RuNi4Al5 (#83) / MACE-MPA-0 (machine-learned potential) / bulk modulus 173 GPa
Ca6GaAl (#139) / DFT-r2SCAN / formation energy -0.18 eV/atom
Ca2CoSi2O7 (#113) / Hartree-Fock / largest spin moment on one atom 2.798 μB; vs observed: ordered moment 3.1 μB (for Co, give or take 0.2, at 2 K, by neutron diffraction, on a single crystal)
LaNiCuSi2 (P4/nmm) / DFT (LDA) (remark: doubtful: it includes the strain energy of another functional's geometry) / formation energy -0.68 eV/atom
Pd7CuAs2 (I4/mmm), Ge substituting for As, 1 in 6 / AM05 / density of states within about 0.4 eV of the Fermi level 0.476 states/eV per atom
PdPtAuZn (I4/mmm) / DFT-PBEsol / density of states within about 0.4 eV of the Fermi level 0.382 states/eV per atom / energy of mixing from Pd2AuZn and Pt2AuZn in the P4/mmm structure -4.320 meV/atom
Mg3RhPd2Ga3 (#189), neutral Rh on the Ga site, 27-atom cell, from the pure elements / PET-OMAD-S (machine-learned potential) (remark: doubtful: it relaxed to a cell whose proportions differ from the given one's by over 8%) / formation energy 0.93 eV
As2OS2 (P1), sheet, 2 layers / HSE06+D3 / ionization energy 6.15 eV
Rh2O3(II)-type Fe2O3 (#60), substitutional Sn on the Fe site, 1 in 16 / r²SCAN+rVV10 (remark: doubtful: it includes the strain energy of another functional's geometry) / substitution energy 0.19 eV
PtNi2Ag3O6 (C2/m), neutral Ag vacancy (site 1 of 2), 36-atom cell / PBEsol+DMFT / largest lasting moment of a d shell in the paramagnet 1.829 μB / largest instantaneous moment of a d shell 1.880 μB
ScCuSSe(100) surface (#12), 18.6 Å film / vdW-DF3-opt1 / ionization energy 4.90 eV
monoclinic MgWO4, substitutional Sr on the Mg site, 25% Sr / DD-PBE0 / computed widest gap near the Fermi level 5.705 eV / computed gap between filled and empty levels 5.705 eV; vs observed: undoped MgWO4 (wolframite, monoclinic, P2/c): band gap 4.06 eV
BaMg2AgSi(100) surface (#107), 9.1 Å film / DFT-HSE06 / density of states within about 0.2 eV of the Fermi level 0.390 states/eV per atom
Ba2YO3F (P4/nmm), Ca substituting for Ba (5-fold site), 1 in 8 / DFT-HSE06 / computed widest gap near the Fermi level 4.858 eV / computed gap between filled and empty levels 4.858 eV
TiFeIrIn (#216) / DFT-r2SCAN / density of states within about 0.4 eV of the Fermi level 0.388 states/eV per atom
MnFeSi2 (Fm-3m), Sb substituting for Si, 1 in 16 / WC / density of states within about 0.4 eV of the Fermi level 0.747 states/eV per atom
MgBeSi2AsP3 (#1) / optB86b-vdW / hole mass (harmonic mean over directions) 0.351 m_e
Nb4O5 (P42/nmc), Ru substituting for Nb, 1 in 16 / r²SCAN+SOC / density of states within about 0.4 eV of the Fermi level 0.252 states/eV per atom
WRuNiSi3(11-20) surface (#160), 5.8 Å film / MACE-MPA-0 (machine-learned potential) / surface energy 1.63 J/m2
Au4InBi (Cmcm), Pb substituting for In, 12.5% Pb / DFT-r2SCAN (remark: doubtful) / density of states within about 0.4 eV of the Fermi level 0.329 states/eV per atom
β-Mg2Si, substitutional Sn on the Si site, 1 in 16 / DFT-HSE06 / computed widest gap near the Fermi level 0.492 eV / computed gap between filled and empty levels 0.492 eV; vs observed: undoped Mg2Si (cubic, Fm-3m): band gap 0.77 eV
Sr2PtZn(100) surface (#11), 17.3 Å film / DFT-PBEsol / surface energy 0.57 J/m2
LaZn5Ga2(100) surface (#71), 10.1 Å film / DFT-r2SCAN (remark: doubtful) / density of states within about 0.2 eV of the Fermi level 0.401 states/eV per atom
MnRhCoSi (#216), substitutional Ga on the Co site, 1 in 8 / DFT-PBEsol / density of states within about 0.4 eV of the Fermi level 0.443 states/eV per atom / spin polarisation near the Fermi level 10.64 % / net spin moment of the cell 39.84 μB / largest spin moment on one atom 3.322 μB